Calculated properties

With DFT (PBEsol), we obtain for TlSbTeO6 [P312] a mean electron mass of 0.36 m_e.
Calculations on Nb2WGe2 [P4/mbm] with r2SCAN meta-GGA yield a volume of 16.2 Å³/atom.
With HSE06 hybrid DFT, we obtain for the (100) surface plane of SiGe [C2] (7.9-Å-thick slab passivated with hydrogen) a calculated smallest direct gap of 2.758 eV.
With HISS, we obtain for the (100) surface plane of V2AgO6 [P-1] (13.8 Å thick) a calculated band gap of 2.44 eV.
Calculations on Tl2SnTe5 [Fmmm] with DFT (PBEsol) (remark: doubtful: the k-mesh, or the interpolation on it, may be too coarse) yield a lattice constant a of 11.57 Å and a lattice constant b of 11.69 Å.
Calculations on the (001) surface plane of RhGa4 [P-42_1c] (13.0 Å thick) with optB86b-vdW yield a density of states within about 0.2 eV of the Fermi level of 0.304 states/eV per atom.
Calculations on Se substituting for As in BeGeAs2 [I-42d] (1 in 20) with r2SCAN meta-GGA yield a substitution energy of 0.69 eV.
Calculations on Zn substituting for Ge in Mn2Ge [P63/mmc] (1 in 12) with PET-OMat-S (machine-learned potential) yield a substitution energy of 0.56 eV.
Calculations on the (110) surface plane of HfTa4Ir5 [P4/mmm] (6.1 Å thick) with DFT (PBEsol) yield a density of states within about 0.2 eV of the Fermi level of 0.901 states/eV per atom.
Calculations on Nb(Ti) in ZrTiSi2O8 [Cm] (1 of 4 replaced) with r2SCAN+D3(BJ)-ATM yield a substitution energy of 1.96 eV.
Calculations on PbCO3 [R32] with r2SCAN meta-GGA yield a volume of 14.9 Å³/atom. Measurements on PbCO3 (Pnma) find a volume of 13.54 Å³/atom (diffraction).
Calculations on the (100) surface of Sc5Co [C2/m] (5.1 Å film) with r2SCAN meta-GGA yield a density of states within about 0.2 eV of the Fermi level of 1.357 states/eV per atom.
Calculations on ZrTiPd [P4/nmm] with EAM (force field) (remark: doubtful: it relaxed to a cell whose proportions differ from the given one's by over 8%; without LO-TO splitting) yield a top optical phonon of 237 cm-1.
Calculations on Ti(Y) in Y2Pt9Sb [P4/mmm] (1 of 4 replaced) with r2SCAN meta-GGA yield a density of states within about 0.4 eV of the Fermi level of 0.437 states/eV per atom.
With PET-OMat-S (machine-learned potential), we obtain for Sc2SeS [R3m] a shear modulus (Hill average) of 53.65 GPa, a Young's modulus (Hill average) of 133.9 GPa, an elastic constant C11 of 146.5 GPa, an elastic constant C12 of 48.00 GPa, an elastic constant C13 of 60.24 GPa and an elastic constant C33 of 169.7 GPa.
With r2SCAN meta-GGA, we obtain for neutral V(Te) (site 2 of 3) in W3MoS5Te3 [Pm] (24 atoms per supercell, pure elements as reference) (remark: doubtful: it includes the strain energy of another functional's geometry) a defect formation energy of 1.93 eV.
Calculations on Sn(Mn) in namansilite (NaMnSi2O6) (1 of 4 replaced) with HSE06 hybrid DFT yield a calculated widest gap near the Fermi level of 2.098 eV, a calculated gap between filled and empty levels of 2.098 eV, a net spin moment of the cell of 13 μB and a largest spin moment on one atom of 4.337 μB.
With mTASK, we obtain for GaS [R-3m] a calculated widest gap near the Fermi level of 3.060 eV and a calculated gap between filled and empty levels of 3.060 eV. As measured, GaS (3-layer polytype, R-3m) has a band gap of 2.55 eV (film, room-temperature photoluminescence).
With HSE06 hybrid DFT, we obtain for the (11-20) surface plane of Mg4IrPdIn2 [P-6m2] (11.5 Å thick) a density of states within about 0.2 eV of the Fermi level of 0.482 states/eV per atom.
Calculations on neutral V(Zn) in SnZnGe2O6 [R3] (40 atoms per supercell, pure elements as reference) with r2SCAN meta-GGA yield a defect formation energy of 0.44 eV.
Calculations on O substituting for N (next to 4 Cr, 1 Ti and 1 Zr) in CrTiZrN3 [I4mm] (1 in 15) with r2SCAN meta-GGA yield a density of states within about 0.4 eV of the Fermi level of 0.366 states/eV per atom, a spin polarisation near the Fermi level of -2.92 %, a net spin moment of the cell of 12.4 μB and a largest spin moment on one atom of 2.944 μB.
Calculations on a sheet of LaAt3 [Cmcm] (2 layers) with HSE06+D3(BJ) yield an electron affinity of 3.54 eV.
With r2SCAN meta-GGA, we obtain for a neutral Br-on-Bi antisite in Sr4BiTe2Br [I4/mmm] (32-atom cell) a mean outward shift of the defect site's first shell of neighbours of 0.106 Å and a largest shift of a host atom of 0.146 Å.
Calculations on the (11-20) surface of Rb2LiRhH6 [P-3m1] (5.9 Å film) with r2SCAN meta-GGA yield an ionization energy of 4.19 eV.